We ran r²SCAN on CaIn (space group I4/mmm) and found that its DOS at the Fermi level is 0.39 per eV per atom.
We ran r²SCAN on TiPdZn (space group P-3m1) and found that its Pd NQCC (absolute value) is 21.1 MHz and its highest zero-field quadrupole resonance frequency of the Pd nuclei is 6.32 MHz.
When rhombohedral Ag$_{3}$In$_{3}$SnS$_{8}$ (space group R-3m, rhombohedral) is calculated with r²SCAN, the mean Bader effective charge Q$_{B}$ of Ag is 0.54 e, the mean Bader effective charge Q$_{B}$ of In is 1.42 e, the mean Bader effective charge Q$_{B}$ of Sn is 1.70 e and the mean Bader effective charge Q$_{B}$ of S is -0.94 e.
When hexagonal Mn$_{2}$NiN (space group P6$_{3}$/mmc, hexagonal) is calculated with r²SCAN, the bulk modulus B$_{0}$ is 153 GPa.
We ran r²SCAN on tetragonal Ni$_{12}$P$_{5}$ (space group I4/m, tetragonal) and found that its volumetric mass density is 7.79 g/cm^3. Measurements on it find a density of 7.64 g/cm³ (X-ray).
When ErNb6Sn5 (space group R-3m) is calculated with r²SCAN, the real part of the relative permittivity at 633 nm is 4.1 and the ε″(633 nm) is 20.
We ran r²SCAN on tetragonal V$_{4}$GaSn (space group P4/mmm, tetragonal) and found that its DOS at the Fermi level is 0.81 per eV per atom.
When orthorhombic Mg$_{5}$Pd$_{6}$Ga (space group Immm, orthorhombic) is calculated with r²SCAN, the formation energy from the elements is -0.7 eV/atom.
When pyrite-type CdS$_{2}$ (space group Pa-3, cubic) is calculated with r²SCAN, the elastic stiffness constant C$_{11}$ is 99.0 GPa, the elastic stiffness constant C$_{12}$ is 50.9 GPa and the elastic stiffness constant C$_{44}$ is 28.1 GPa.
We ran r2SCAN+rVV10 on triclinic C$_{10}$H$_{17}$Cl$_{5}$ORuS$_{2}$ (space group P-1, triclinic) and found that its electron effective mass m$_{n}$* (density of states) is 7.3 mₑ, its N$_{c}$ at 300 K is 5e+20 per cm³, its ΔE to next CB is 0.13 eV, its m$_{h}$* is 19 mₑ, its density-of-states mass m$_{d}$* for holes is 11 mₑ and its valence-band effective DOS at 300 K is 8.6e+20 per cm³.
When orthorhombic Ag$_{2}$HgGeSe$_{2}$S$_{2}$ (space group Fmm2, orthorhombic) is calculated with r2SCAN+rVV10, the main component V$_{zz}$ of the EFG tensor at Se is 28.5 ×10²¹ V/m², the selenium electric field gradient (EFG) asymmetry parameter is 0.98, the main component V$_{zz}$ of the EFG tensor at S is 11.9 ×10²¹ V/m², the sulfur electric field gradient (EFG) asymmetry parameter is 0.42, the S NQCC (absolute value) is 19.9 MHz and the highest zero-field quadrupole resonance frequency of the S nuclei is 10.3 MHz.
When rhombohedral Rb$_{3}$PbPu$_{3}$S$_{8}$ (space group R-3m, rhombohedral) is calculated with r2SCAN+rVV10, the mean atomic volume is 29 Å3/atom.
When Zr3PdAl3Ge2 (space group P-62m) is calculated with r²SCAN, the mean atomic volume is 17 Å3/atom.
We ran r²SCAN on tetragonal SmGa$_{6}$ (space group P4/nbm, tetragonal) and found that its ρλ product along the least favorable axis is 68.3 ×10⁻¹⁶ Ω m².
When HfZrO4 (space group Cmmm) is calculated with r²SCAN, the elastic stiffness constant C$_{11}$ is 446 GPa, the elastic stiffness constant C$_{12}$ is 22.7 GPa, the elastic stiffness constant C$_{13}$ is 154 GPa, the elastic stiffness constant C$_{22}$ is 438 GPa, the elastic stiffness constant C$_{23}$ is 150 GPa and the elastic stiffness constant C$_{33}$ is 477 GPa.
When cubic CsBC$_{3}$ClF$_{9}$ (space group P2$_{1}$3, cubic) is calculated with r²SCAN, the main component V$_{zz}$ of the EFG tensor at Cs is 0.134 ×10²¹ V/m², the cesium electric field gradient (EFG) asymmetry parameter is 0.00, the Cs NQCC (absolute value) is 0.011 MHz, the highest zero-field quadrupole resonance frequency of the Cs nuclei is 0.002 MHz, the main component V$_{zz}$ of the EFG tensor at B is 1.75 ×10²¹ V/m² and the boron electric field gradient (EFG) asymmetry parameter is 0.00.
When orthorhombic CuSn$_{2}$ (space group Pnma, orthorhombic) is calculated with r²SCAN, the density of states at the Fermi level with spin-orbit coupling is 0.37 per eV per atom.
We ran r²SCAN on orthorhombic Ba$_{6}$AgIn$_{5}$ (space group Cmmm, orthorhombic) and found that its DOS at the Fermi level is 0.68 per eV per atom.
When PtGa2Cl8 (space group C2/m) is calculated with HSE06, the calculated minimum direct band gap is 3.81 eV, the calculated E$_{g}$ (with SOC) is 3.59 eV and the calculated minimum direct band gap with spin-orbit coupling is 3.61 eV.
We ran r²SCAN on HfPt6In (space group P4/mmm) and found that its main component V$_{zz}$ of the EFG tensor at Hf is -1.66 ×10²¹ V/m², its hafnium electric field gradient (EFG) asymmetry parameter is 0.00, its Hf NQCC (absolute value) is 135 MHz, its highest zero-field quadrupole resonance frequency of the Hf nuclei is 28.9 MHz, its main component V$_{zz}$ of the EFG tensor at In is 1.83 ×10²¹ V/m² and its indium electric field gradient (EFG) asymmetry parameter is 0.00.
When tetragonal Pd$_{2}$VAl (space group P4/mmm, tetragonal) is calculated with r²SCAN, the real part of the relative permittivity at 633 nm is 0.53 and the ε″(633 nm) is 25.
We ran r²SCAN on Rb3Be2PaO6 (space group P-3m1) and found that its ab-plane effective electron mass is 1.1 mₑ and its electron effective mass along [001] is 5.6 mₑ.
When Ti4CuO2 (space group Cmcm) is calculated with r²SCAN, the formation energy from the elements is -1.7 eV/atom.
We ran HSE06 on yellow thallium monoiodide and found that its calculated energy gap is 2.6 eV. Measurements on TlI (Cmcm) find a band gap of 2.87 eV (single crystal, 2 K, polarised reflectance).